| crystal | space group | case | method | remark | total magnetic moment per atom [μ_B/atom] | lab value |
|---|---|---|---|---|---|---|
| TiVO4 | #113 | uniaxially strained by +2% along [110] | DFT-PBEsol | - | 0.17 | - |
| BaYAgCuO5 | #99 | - | DFT-PBE | - | 0.06 | - |
| RbMnV2O7 | #13 | - | PBE+U | - | 0.36 | - |
| RuCo | #166 | - | DFT-PBE | not the ground state | 0.57 | - |
| Cs2Ni2Cl3I3 | #8 | uniaxial [001] strain of +1%, laterally clamped | DFT-PBE | - | 0.40 | - |
| MnBr2 | #12 | sheared by +3% between the [010] and [001] axes | LDA (VWN) | - | 0.00 | - |
| cubic SrRuO3 | - | - | DFT-PBEsol | not the ground state | 0.32 | SrRuO3 (orthorhombic distorted perovskite (GdFeO3 type), Pnma): saturation moment per atom 0.28 μB (high-field magnetization) |
| VHf2TaO8 | #35 | - | DFT-HSE06 | - | 0.17 | - |
| Zr4VCr2N7 | #12 | using the Nb4VCr2N7 cell parameters | DFT-PBEsol | - | 0.30 | - |
| Mn2Fe5Pt | #38 | using the Mn2Fe5Ni cell parameters | revPBE | - | 1.82 | - |
| Mn2AuAl | #47 | biaxial ε_∥ = +1.5%, (001) plane | DFT-PBE | - | 1.60 | - |
| LiMnF3 | #198 | - | DFT-PBEsol | not the ground state | 1.00 | - |
| Ti4Mn2Ag3O13 | #12 | - | DFT-r2SCAN | - | 0.32 | - |
| Pd2NiCd | Pmm2 | spins ferromagnetic | LDA+SOC | - | 0.07 | - |
| Ni2MnGa | #225 | - | DFT-PBE | - | 1.01 | saturation moment per atom 1.04 μB |
| Eu3AlSb3 | #64 | - | PBE+U | - | 3.00 | - |